SrWO4 [P2/c] was studied in LDA, where its ΔH$_f$ equals -2.94 eV per atom. Measurements on SrWO4 (I41/a) find a formation enthalpy of -2.832 eV/atom (298 K, Barin's thermochemical tables).
Cd$_4$BeSe$_2$Te$_3$ [Imm2] was studied in BEEF-vdW, where its calculated smallest direct gap equals 0.594 eV.
Within MACE-MPA-0 (machine-learned potential), HfSc$_2$B$_6$ [P6/mmm] is found to have a ΔH$_f$ of -0.94 eV per atom.
Within BEEF-vdW, stannite Cu$_2$ZnSiTe$_4$ [I$\bar{4}$2m] (+2.4% (100) biaxial strain) is found to have a V/N of 28.6 Å^3/atom.
NaGeO$_6$I [P312] (-1% (0001) biaxial strain) was studied in sX-LDA, where its V/N equals 11.4 Å^3/atom.
BaTeI [Immm] was studied in PBEsol (remark: doubtful), where its conduction-band effective mass equals 0.31 m_e.
Within r2SCAN, Mg5ZnO6 [P-3m1] (at 10 GPa) is found to have a volumetric strain of -5.012 %.
NaTaOCl$_4$ [C2] was studied in BEEF-vdW, where its V/N equals 24.9 Å^3/atom.
Within HSE06+D3(BJ), Hf$_2$Se$_4$IBr$_3$ [P1] is found to have a calculated band gap of 1.91 eV.
Sr$_2$OsH$_6$ [Fm$\bar{3}$m] was studied in RPA@r²SCAN, where its ΔH$_f$ equals -0.61 eV per atom.
Au2AgSn [P4/mmm] was studied in HSE06 (remark: doubtful: it includes the strain energy of another functional's geometry), where its ΔH$_f$ equals -0.06 eV per atom.
Within PET-MAD-S 1.6 (machine-learned potential), MgYPt2 [Fm-3m] is found to have a VRH shear modulus G of 14.68 GPa, a Hill-averaged Young's modulus of 41.97 GPa, an elastic stiffness coefficient c$_{11}$ of 116.6 GPa, an elastic stiffness coefficient c$_{12}$ of 90.51 GPa, an elastic stiffness coefficient c$_{44}$ of 15.88 GPa and a Poisson's ratio (Voigt–Reuss–Hill average) of 0.429.
Al$_3$GaO$_4$ [P1] (-2.4% [001] uniaxial strain) was studied in PBEsol, where its total energy per atom referenced to zero strain equals 3.501 meV atom⁻¹ and its axial stress under uniaxial loading (tensile positive) equals -3.113 GPa.
Within PBEsol+D3(BJ), Ba4Tl3InBi2As2 [Cm] (remark: doubtful: it includes the strain energy of another functional's geometry) is found to have an excess enthalpy over a mechanical mixture of Cm Ba$_4$Tl$_3$InAs$_4$ and Cm Ba$_4$Tl$_3$InBi$_4$ of 14.07 meV atom⁻¹.
Within HSE06, anticotunnite Li$_2$O (+0.8% [100] uniaxial strain) is found to have a calculated band gap of 7.54 eV. Measurements on unstrained Li2O (Fm-3m) find a band gap of 8.0 eV (single crystal).
Within HSE06, MgAu$_3$B [Amm2] is found to have a calculated band gap of 0.00 eV.